At the GGA-PBEsol level, CsKFeGeTe$_{4}$ in #23 shows a mean atomic volume of 33.6 Å3/atom.
At the GGA-PBEsol level, KLiSnS$_{2}$ in #12 (pressure: 2 GPa) shows a mean atomic volume of 23.4 Å3/atom.
Measurements on FeSn2 (I4/mcm) find a volume of 18.97 Å³/atom (diffraction). According to r²SCAN, CuAl2-type FeSn$_{2}$ (remark: not the ground state) has a mean atomic volume of 19.3 Å3/atom.
According to PET-MAD-S 1.6 (machine-learned potential), TaP$_{2}$ in #191 (remark: doubtful: it relaxed to a cell whose proportions differ from the given one's by over 8%) has a mean atomic volume of 14.8 Å3/atom.
At the GGA-PBEsol level, Ba$_{4}$N$_{2}$HBr in #166 shows a mean atomic volume of 25.6 Å3/atom.
According to r²SCAN, Pt4AlGa3Ge4 in P-43m (+2% uniaxial strain along [001]) has a mean atomic volume of 17.7 Å3/atom.
According to LDA, MgHgO2 in P63/mmc has a mean atomic volume of 12.8 Å3/atom.
At the r²SCAN level, Ta3In in P4/mmm shows a mean atomic volume of 18.7 Å3/atom.
According to MACE-MPA-0 (machine-learned potential), MgAl$_{2}$SnO$_{6}$ in #146 (biaxial ε$_{∥}$ = +1.5%, (0001) plane) has a mean atomic volume of 10.3 Å3/atom.
In experiments on RuTe2 (Pa-3), the volume is 21.75 Å³/atom (diffraction). At the r²SCAN level, RuTe2 in Pa-3 shows a mean atomic volume of 22.3 Å3/atom.
At the r²SCAN level, Na$_{2}$MnSnSe$_{4}$ in #82 shows a mean atomic volume of 29.2 Å3/atom.
According to GGA-PBEsol, MgCd$_{2}$Zn$_{2}$O$_{5}$ in #160 has a mean atomic volume of 13.4 Å3/atom.
In the lab, AgIn2 (I4/mcm) shows a volume of 22.17 Å³/atom (diffraction). According to HSEsol, AgIn$_{2}$ in #194 has a mean atomic volume of 21.6 Å3/atom.
At the r²SCAN level, RbNa$_{2}$As in #166 shows a mean atomic volume of 30.9 Å3/atom.
According to PET-MAD-S 1.6 (machine-learned potential), MgZn$_{4}$Se$_{3}$Te$_{2}$ in #8 (biaxial ε$_{∥}$ = +2%, (001) plane) has a mean atomic volume of 26.2 Å3/atom.
According to HSE06+D3(BJ), HfNbSn$_{2}$S$_{4}$Se$_{4}$ in #2 has a mean atomic volume of 22.5 Å3/atom.
According to GGA-PBEsol, CaSnAs$_{2}$ in #122 has a mean atomic volume of 28.4 Å3/atom.
According to PET-OMAD-S (machine-learned potential), NaYAs$_{2}$O$_{7}$ in #5 (+2% [100] uniaxial strain) has a mean atomic volume of 14.8 Å3/atom.
At the MS-B86bl level, Au$_{2}$CdSnSe$_{4}$ in #121 shows a mean atomic volume of 27.8 Å3/atom.
At the r²SCAN level, TiCo$_{2}$Al$_{3}$ in #123 shows a mean atomic volume of 12.8 Å3/atom.
According to r²SCAN, TiRu$_{2}$Pt$_{2}$Al$_{3}$ in #99 has a mean atomic volume of 14.1 Å3/atom.
At the r2SCAN-L level, Ca$_{2}$Pd$_{2}$Cd in #71 shows a mean atomic volume of 22.9 Å3/atom.
According to r²SCAN, VPd2Au in P4/mmm has a mean atomic volume of 15.1 Å3/atom.
According to HSE, half-Heusler ScPtSb in #216 has a mean atomic volume of 21.2 Å3/atom.
At the r²SCAN level, Cu$_{2}$ZnSnS$_{2}$Te$_{2}$ in #42 (pressure: 8 GPa) shows a mean atomic volume of 21.7 Å3/atom.
At the revTPSS level, Zr$_{2}$N$_{2}$Te in #194 (pressure: 15 GPa) shows a mean atomic volume of 15.2 Å3/atom.
According to HSE06+D3(BJ), VSeBr in P21/m has a mean atomic volume of 21.6 Å3/atom.
According to SevenNet-l3i5 (machine-learned potential), Ir$_{2}$Ag$_{3}$ in #166 has a mean atomic volume of 16.5 Å3/atom.
According to WC, KLaSTe in #160 has a mean atomic volume of 32.8 Å3/atom.
According to GGA-PBEsol, InGa$_{2}$Al$_{3}$Sb$_{6}$ in #25 has a mean atomic volume of 29.8 Å3/atom.
Experimentally, unstrained LaFeO3 (Pnma) has a volume of 12.14 Å³/atom (275 K, diffraction). According to BEEF-vdW, rhombohedral LaFeO$_{3}$ (biaxial ε$_{∥}$ = -1.2%, (0001) plane) (remark: doubtful) has a mean atomic volume of 11.8 Å3/atom.
At the r²SCAN level, Ta$_{2}$WMoN$_{4}$ in #38 shows a mean atomic volume of 10.5 Å3/atom.